Simulation summary

According to DFT (PBEsol), Pb6 S1 Se2 Te3 [C2/m, no. 12] (biaxial ε_∥ = +3.6%, (001) plane) has a cell volume per atom of 31.2 A^3/atom. At the PET-OMAD-S (machine-learned potential) level, NaLiAs2Se4 [Cm] (+2% uniaxial strain along [010]) shows a cell volume per atom of 22.6 A^3/atom. According to MACE-MPA-0 (machine-learned potential), Ag1 Ge1 La3 S7 [P63, no. 173] has a cell volume per atom of 23.6 A^3/atom. Experiment gives ZnSb (Pbca) at ambient pressure a volume of 24.41 Å³/atom (diffraction). At the DFT-LDA level, orthorhombic ZnSb [Pbca, no. 61] (at 6 GPa) shows a cell volume per atom of 21.3 A^3/atom. Experimentally, Ru1 Ta1 (P4/mmm) has a volume of 15.37 Å³/atom (diffraction). According to SevenNet-0 (machine-learned potential), Ru1 Ta1 [R-3m, no. 166] has a cell volume per atom of 16.5 A^3/atom. According to SevenNet-l3i5 (machine-learned potential), HgMn2SeTe2 [P3m1] (remark: not the ground state) has a cell volume per atom of 31.1 A^3/atom. At the rev-vdW-DF2 level, Bi3 Ge1 Sb1 Te7 [P3m1, no. 156] (biaxial ε_∥ = -1.5%, (0001) plane) shows a cell volume per atom of 32.4 A^3/atom. At the PET-MAD-S 1.6 (machine-learned potential) level, Mo1 N2 Ta1 [C2/m, no. 12] (-2.4% axial strain in the [010] direction) shows a cell volume per atom of 10.3 A^3/atom. At the Stillinger-Weber (force field) level, Cd3 S2 Te1 [Cmc21, no. 36] (+2.4% axial strain in the [100] direction) shows a cell volume per atom of 27.9 A^3/atom. According to DFT (PBE), As1 Au1 Ca2 [Fm-3m, no. 225] has a cell volume per atom of 24.1 A^3/atom. According to PET-OMAD-S (machine-learned potential), Ga2TeSe [Fmmm] (+0.5% biaxial strain in the (001) plane) has a cell volume per atom of 24.6 A^3/atom. At the r2SCAN meta-GGA level, Ag2 Au1 Cu2 In7 [P2, no. 3] (biaxial ε_∥ = -1%, (001) plane) shows a cell volume per atom of 20.4 A^3/atom. As measured, CuAlO2 (R-3m) has a volume of 10.04 Å³/atom (diffraction). At the DFT (PBEsol) level, delafossite CuAlO2 [R-3m, no. 166] shows a cell volume per atom of 9.9 A^3/atom. According to optB88-vdW, O6 Sn1 Sr2 Ti1 [I4/m, no. 87] (biaxial ε_∥ = -4.5%, (100) plane) has a cell volume per atom of 12.2 A^3/atom. At the r2SCAN meta-GGA level, Ba2 O6 Pb1 Ti1 [Amm2, no. 38] (biaxial ε_∥ = +1.5%, (001) plane) shows a cell volume per atom of 14.9 A^3/atom. According to DFT (PBEsol), Ba1 Hf1 O6 Sr1 Zr1 [F-43m, no. 216] has a cell volume per atom of 14.2 A^3/atom.